First-principles data

MACE-MPA-0 (machine-learned potential) predicts that IrCo2Ni [P3m1] has a compression modulus of 242 GPa.
LDA predicts that open-framework Si (Si24) has a compression modulus of 81 GPa. When it is measured, the bulk modulus is 91 GPa (powder, synchrotron X-ray diffraction in a diamond anvil cell).
MACE-MPA-0 (machine-learned potential) gives B2 PdAl a compression modulus of 150 GPa.
SevenNet-0 (machine-learned potential) gives tetragonal O6 Pb1 Ru2 Sr1 [#123] a compression modulus of 156 GPa.
rigid-ion Morse (force field) gives rhombohedral O6 Sr4 Zr1 [#167] a compression modulus of 73 GPa.
PET-MAD-S 1.6 (machine-learned potential) gives TiRe3S4Te4 [R3m] a compression modulus of 61 GPa.
MACE-MPA-0 (machine-learned potential) predicts that ZnSc2O4 spinel has a compression modulus of 158 GPa.
Stillinger-Weber (force field) predicts that monoclinic Hg2 S2 Se1 Te1 Zn2 [#6] has a compression modulus of 69 GPa.
PET-OMat-S (machine-learned potential) gives rhombohedral Ga1 N4 Sc1 Y2 [#166] a compression modulus of 168 GPa.
LDA predicts that trigonal S2 Zr1 [#164] has a compression modulus of 46 GPa. Experiment gives S2 Zr1 (P-3m1) a bulk modulus of 32.7 GPa (powder, synchrotron XRD without pressure medium).
GFN1-xTB (tight binding) gives W2MoTaS8 [P-6m2] a compression modulus of 61 GPa.
SevenNet-0 (machine-learned potential) gives orthorhombic Co1 Fe1 Ni1 Pt1 [#47] a compression modulus of 110 GPa.
SevenNet-0 (machine-learned potential) predicts that tetragonal Ba4 Bi3 K1 O1 [#140] (at the lattice parameters of KBa4Sb3O) has a compression modulus of 23 GPa.
PET-OMat-S (machine-learned potential) predicts that cubic Fe1 Sc2 Se4 [#227] has a compression modulus of 61 GPa.
vdW-DF predicts that cubic O3 Ta1 Zn1 [#221] has a compression modulus of 192 GPa.
rev-vdW-DF2 gives hexagonal Mo1 Te4 W1 [#187] a compression modulus of 40 GPa.
SevenNet-l3i5 (machine-learned potential) predicts that ScBi2AlO6 [R3] has a compression modulus of 108 GPa.
PET-OMAD-S (machine-learned potential) gives trigonal Al5 In1 N3 P3 [#156] a compression modulus of 108 GPa.
MACE-MPA-0 (machine-learned potential) gives rock-salt PaN a compression modulus of 216 GPa.
MACE-MPA-0 (machine-learned potential) predicts that tetragonal O6 Pb1 Sr1 Ta2 [#123] (remark: doubtful: the cell is unstable against strain in DFT) has a compression modulus of 179 GPa.
LDA predicts that cubic Pd1 Pt3 [#221] has a compression modulus of 301 GPa.
PBEsol predicts that wurtzite ZnSe has a compression modulus of 65 GPa. Experiment gives ZnSe (zincblende, F-43m) a bulk modulus of 62 GPa (ultrasonic).
PBE predicts that CsCl-type CaHg has a compression modulus of 36 GPa.
PET-OMAD-S (machine-learned potential) predicts that orthorhombic C1 Si1 Ta2 [#26] (remark: doubtful: it relaxed to a cell whose proportions differ from the given one's by over 8%) has a compression modulus of 169 GPa.
PBE predicts that W has a compression modulus of 303 GPa. Experimentally, W (Im-3m) has a bulk modulus of 300 GPa (single crystal, from single-crystal elastic constants).
GFN1-xTB (tight binding) predicts that hexagonal Mo1 Nb1 Se8 W2 [#187] has a compression modulus of 52 GPa.
MACE-MPA-0 (machine-learned potential) predicts that rhombohedral perovskite CsGeI3 has a compression modulus of 11 GPa.
SevenNet-0 (machine-learned potential) predicts that monoclinic Cd1 Pb5 Se6 [#12] has a compression modulus of 42 GPa.
MACE-MPA-0 (machine-learned potential) predicts that trigonal C2 Si1 Ti1 [#156] has a compression modulus of 166 GPa.
PBE gives Ga1 N1 a compression modulus of 172 GPa. In experiments on Ga1 N1 (P63mc), the bulk modulus is 188 GPa (hexagonal).
PBEsol predicts that orthorhombic As1 Ga1 P1 Tl1 [#25] (at the lattice parameters of InGaPAs) has a compression modulus of 72 GPa.
PBE predicts that orthorhombic Ge1 O4 Sn1 [#65] has a compression modulus of 188 GPa.